Calculated properties

MgZnO2 (No. 160), under 2 GPa
functional: rigid-ion Morse (force field)
volume: 11.7 Å³/atom

Fe3CoB4 (No. 6), +1% uniaxial deformation along [001]
functional: r²SCAN
volume: 8.0 Å³/atom

Cr3Ag4CuO8 (No. 3)
functional: PBE+U
volume: 11.8 Å³/atom

CaMgS2 (No. 166)
functional: revPBE
volume: 21.0 Å³/atom

tetragonal LiH2N
functional: MACE-MPA-0 (machine-learned potential)
volume: 8.4 Å³/atom
measured: volume 8.13 Å³/atom (diffraction)

YCu6Al6 (No. 71)
functional: PET-OMAD-S (machine-learned potential)
volume: 14.1 Å³/atom

Sb2O3 (P-3m1)
functional: SevenNet-l3i5 (machine-learned potential)
volume: 14.1 Å³/atom
measured: Sb2O3 (Fd-3m): volume 17.34 Å³/atom (diffraction)

Cd2VO4 (No. 139)
functional: CHGNet 0.3.0 (machine-learned potential)
remark: doubtful: it relaxed to a cell whose proportions differ from the given one's by over 8%
volume: 12.5 Å³/atom

Hg2SeTe (P3m1)
functional: PBE
remark: doubtful
volume: 33.8 Å³/atom

Ga2InAs2Sb (Cm)
functional: PBE
volume: 27.7 Å³/atom

Pb2HfSnO6 (Pmm2), -0.8% uniaxial strain along [100]
functional: PET-OMAD-S (machine-learned potential)
volume: 13.8 Å³/atom

B2 NiMn
functional: LDA
volume: 11.3 Å³/atom
measured: volume 13.23 Å³/atom (diffraction)

Zr2SSeTe2 (No. 156), +1% uniaxial deformation along [1-100]
functional: PBE+D3(BJ)
volume: 26.2 Å³/atom

PbBi (R-3m)
functional: SevenNet-0 (machine-learned potential)
volume: 31.8 Å³/atom

SnSi7 (P-43m), +0.5% biaxial strain in the (001) plane
functional: PBE
volume: 22.3 Å³/atom

Ho2O2Te (P-3m1)
functional: PET-OMat-S (machine-learned potential)
volume: 18.9 Å³/atom

trizinc diantimonide (No. 224)
functional: PBEsol
volume: 24.2 Å³/atom

YScTaNbO8 (No. 3), -2.4% uniaxial deformation along [001]
functional: PBEsol
volume: 11.9 Å³/atom

HfMoP2 (No. 44), -0.8% uniaxial deformation along [001]
functional: SevenNet-0 (machine-learned potential)
remark: doubtful: it relaxed to a cell whose proportions differ from the given one's by over 8%
volume: 16.1 Å³/atom

half-Heusler MgNiBi (No. 216), under 1 GPa
functional: PBE
volume: 20.3 Å³/atom

Mg3ZnO4 (No. 123), under 10 GPa
functional: PET-OMat-S (machine-learned potential)
volume: 9.3 Å³/atom

BaSr2Zr3O9 (No. 65)
functional: PBE
volume: 14.7 Å³/atom

CdI2-type palladium ditelluride, under 8 GPa
functional: PBE
volume: 23.3 Å³/atom
measured: PdTe2 (P-3m1) at ambient pressure: volume 23.90 Å³/atom (113 K, diffraction)

ZrPtSe4 (No. 10), under 0.5 GPa
functional: GFN1-xTB (tight binding)
remark: doubtful: it relaxed to a cell whose proportions differ from the given one's by over 8%
volume: 21.4 Å³/atom

K2LiVS4 (No. 70)
functional: PET-MAD-S 1.6 (machine-learned potential)
volume: 25.7 Å³/atom

BiAlO3 (No. 160), (0001) biaxial strain, ε = +2.4%
functional: revPBE
volume: 12.5 Å³/atom

gold
functional: r²SCAN
volume: 17.6 Å³/atom
measured: volume 16.88 Å³/atom (293 K, diffraction)

PtZn2 (Fm-3m)
functional: rSCAN
volume: 17.1 Å³/atom

copper selenate (No. 63)
functional: PET-OMat-S (machine-learned potential)
volume: 12.7 Å³/atom

TaSiC2 (No. 6), -2.25% uniaxial deformation along [001]
functional: r²SCAN
volume: 12.2 Å³/atom

V4HCl (P-1)
functional: revPBE
volume: 12.4 Å³/atom

TiAg (No. 221)
functional: PW91
volume: 17.6 Å³/atom
measured: TiAg (P4/mmm): volume 17.17 Å³/atom (diffraction)